PET-OMat-S (machine-learned potential) gives tr6-calcium disilicide a volume per atom of 22.0 Å³ per atom. In the lab, CaSi2 (P-3m1) shows a volume of 22.25 Å³/atom (diffraction).